DFT results

We ran DFT-r2SCAN on Sc3Ga2 (Immm) and found that its net magnetic moment is 0.22 μB/atom. We ran DFT-r2SCAN on Cu2NiSnS4 (Fmm2) and found that its net magnetic moment is 0.00 μB/atom. We ran DFT-r2SCAN on BaIn2ZrSe6 (P-1) and found that its volume is 32.5 Å³/atom. When VTeF (Cmmm) is calculated with r2SCAN+rVV10, the net magnetic moment is 0.00 μB/atom. When FePd2Be3 (P4/mmm) is calculated with DFT (LDA), the volume is 9.9 Å³/atom. We ran r2SCAN+U on VP2O6 (C2/c) and found that its bulk modulus is 67 GPa. When PdIn2Se4 (I4/mmm) is calculated with r2SCAN+rVV10, the density is 6.58 g/cm³, the energy above competing phases is 156 meV/atom, the cohesive energy is 3.37 eV/atom and the states at Fermi level is 0.26 per eV per atom. We ran r2SCAN+rVV10 on Ga2Sn2O3 (P-1) and found that its density is 6.60 g/cm³, its energy above competing phases is 58 meV/atom, its cohesive energy is 4.55 eV/atom and its states at Fermi level is 0.14 per eV per atom. We ran r2SCAN+rVV10 on Ag2SeO3 (1 1 0) (P2_1/c) and found that its surface energy is 0.55 J/m2. When TiCoH3 (Cmcm) is calculated with DFT-r2SCAN (remark: the crystal is unstable), the energy to give off H2 is -0.20 eV per molecule. We ran r2SCAN+rVV10 on As2Te3 (P21/m) (no spin) and found that its volume is 28.5 Å³/atom. As measured, As2Te3 (C2/m) has a volume of 28.25 Å³/atom (diffraction). We ran DFT-r2SCAN on Ga3AlO6 (P2/m) and found that its formation energy is -2.39 eV/atom.